Simulation summary

La4RuZn3 (space group Pmm2) by HSE06 -> D(E) averaged from about 0.2 eV below to about 0.2 eV above EF 0.803 states/eV per atom
Nb₄Zn₃ (space group #191) by r2SCAN -> C33 318.7 GPa, C44 90.57 GPa, Poisson's ratio (Voigt–Reuss–Hill average) 0.243, aggregate compressional wave velocity VP 6.042 km/s, transverse elastic wave velocity in the polycrystal 3.522 km/s, Debye temperature from elastic wave velocities 461.0 K
Ca₂ScTaO₆ (space group #123) by PBEsol -> atomic volume 12.8 Å^3/atom
C₂₉H₂₃OP (space group #9), P = 0.5 GPa by HSE06+D3(BJ) -> calculated bandgap energy 4.44 eV
Cd₃HgSSe₃ (space group #156) by WC (remark: doubtful: the gap is so narrow that the bands may be crossed or inverted) -> calculated minimum vertical band gap 0.128 eV
GeSc2S2Te2 (space group Imm2), -0.75% uniaxial strain along [010] by r2SCAN (remark: doubtful: the gap is so narrow that the bands may be crossed or inverted) -> calculated bandgap energy 0.07 eV
NbSn₂PtSe₈ (space group #10) by r2SCAN+D3(BJ) -> atomic volume 24.7 Å^3/atom
Sr₂TaNbO₇ (space group #38) by r2SCAN (remark: doubtful) -> direction-averaged hole mass mh (harmonic mean) 2.808 m₀
Ti₅Mo₃C₂N₂ (space group #5), shear strain of +6.75% between the [100] and [010] directions by optB88-vdW -> D(E) averaged from about 0.4 eV below to about 0.4 eV above EF 0.614 states/eV per atom
Hf₅S₄ (space group #87) by PBEsol (remark: doubtful) -> D(E) averaged from about 0.2 eV below to about 0.2 eV above EF 0.475 states/eV per atom
SrCu2O2 (space group I41/amd) by HSE06 -> atomic volume 14.9 Å^3/atom
Sr₂MgO₂I₂ (space group #12) by DD-r2SCANH -> calculated minimum vertical band gap 5.608 eV
Ni₅Pt₃ (space group #119) by MACE-MPA-0 (machine-learned potential) -> atomic volume 12.9 Å^3/atom
gallium(II) sulfide (space group #166) by MACE-MPA-0+D3(BJ) (machine-learned potential) -> atomic volume 22.1 Å^3/atom [experimental value: GaS (P63/mmc): volume 21.57 Å³/atom (diffraction)]
Ni₆CuAgGa₄ (space group #139) by HSEsol -> atomic volume 11.8 Å^3/atom
phosphoric acid (space group #8), P = 2 GPa by HSE06+D3 (remark: doubtful) -> direction-averaged hole mass mh (harmonic mean) 3.035 m₀
blue gold (AuIn₂), ε_biax = -1.5% in the (110) plane by r2SCAN -> D(E) averaged from about 0.2 eV below to about 0.2 eV above EF 0.328 states/eV per atom, Fermi velocity averaged over the Fermi surface 11.95 10⁵ m/s, mean in-plane stress (negative in compression) -1.199 GPa
MoNi₅ (space group #189), P = 5 GPa by OFR2 -> atomic volume 10.9 Å^3/atom
NiFeCo₆ (space group #65) by MEAM (force field) -> G_VRH 81.48 GPa, modulus of elasticity (Hill average) 215.5 GPa, Poisson's ratio (Voigt–Reuss–Hill average) 0.322, aggregate compressional wave velocity VP 5.972 km/s, transverse elastic wave velocity in the polycrystal 3.058 km/s, Debye temperature from elastic wave velocities 456.5 K
CrAs2 (space group Pnn2) by MACE-MPA-0+D3(BJ) (machine-learned potential) (remark: doubtful: it relaxed to a cell whose proportions differ from the given one's by over 8%) -> atomic volume 16.3 Å^3/atom
Ag2Cu4Al (space group R3m) by EAM (force field) -> G_VRH 30.07 GPa, modulus of elasticity (Hill average) 82.72 GPa, C11 156.9 GPa, C12 87.55 GPa, C13 82.27 GPa, C33 180.6 GPa
calcium squarate (space group #141), under uniaxial strain of +1.6% in the [100] direction by LAK -> average electron effective mass 2.07 m₀
Ti₂Cr₂CN₃ (space group #35), under uniaxial strain of +0.5% in the [001] direction by r2SCAN -> d_max from Cr to its first coordination shell 2.158 Å, mean lateral strain ε_lat -0.086 %
WSbBi (space group #139), under uniaxial strain of -0.8% in the [001] direction by rev-vdW-DF2 -> D(E) averaged from about 0.2 eV below to about 0.2 eV above EF 0.504 states/eV per atom, strain energy Es 0.370 meV atom⁻¹, uniaxial stress σ (positive in tension) -0.337 GPa